First-principles data

Task: estimate the r²SCAN result for MgCuZn2 (I4/mmm).
Answer: volume 14.4 Å³ per atom

Q: What does WC give for Sc4Au6CuAg (I4mm, tetragonal) (remark: doubtful: it includes the strain energy of another functional's geometry)?
A: The energy of formation is -0.70 eV per atom.

Task: estimate the HSE06 result for γ-TiAl (P4/mmm) (-1% uniaxial strain along [001]).
Answer: theoretical band gap 0.00 eV
Experimentally, unstrained TiAl (phase not stated) has a band gap of 0 eV (metallic, no gap).

Task: estimate the PET-MAD-S 1.6 (machine-learned potential) result for SrBi2O6 (P-31m, trigonal) (under biaxial strain of +3% in the (10-10) plane) (remark: without LO-TO splitting).
Answer: top optical phonon 553 cm⁻¹

Q: What does PBEsol give for BaCdF4 (Cmc2_1, orthorhombic)?
A: The energy of formation is -3.01 eV per atom.

Q: What does LDA give for Cd4S3Te (Cm, monoclinic)?
A: The shear modulus (Hill average) is 16.48 GPa, the Young's modulus (Hill average) is 45.10 GPa, the Poisson's ratio (Hill average) is 0.368, the longitudinal speed of sound in a polycrystal is 3.871 km/s and the transverse speed of sound in a polycrystal is 1.767 km/s.

Q: What does SevenNet-l3i5 (machine-learned potential) give for Ca2AsF (Pmmn, orthorhombic)?
A: The bulk modulus is 48 GPa.

Q: What does WC give for BaAl2Te4 (Cccm, orthorhombic) (remark: doubtful: it includes the strain energy of another functional's geometry)?
A: The energy of formation is -0.90 eV per atom.

Task: estimate the MACE-MPA-0 (machine-learned potential) result for YAlO3 (P21/m).
Answer: bulk modulus 133 GPa
In the lab, YAlO3 (Pnma) shows a bulk modulus of 204 GPa (room-temperature measured value quoted from Poirier).

Q: What does HSE06 give for Rb2KPdCl5F (Cm, monoclinic)?
A: The theoretical band gap is 0.00 eV.

Q: What does HSE06 give for MgCd2Hg2Se5 (I-4m2) (-2.4% uniaxial strain along [110])?
A: The theoretical band gap is 0.88 eV.

Q: What does mBEEF give for KLiPdF6 (P312)?
A: The energy of formation is -2.36 eV per atom.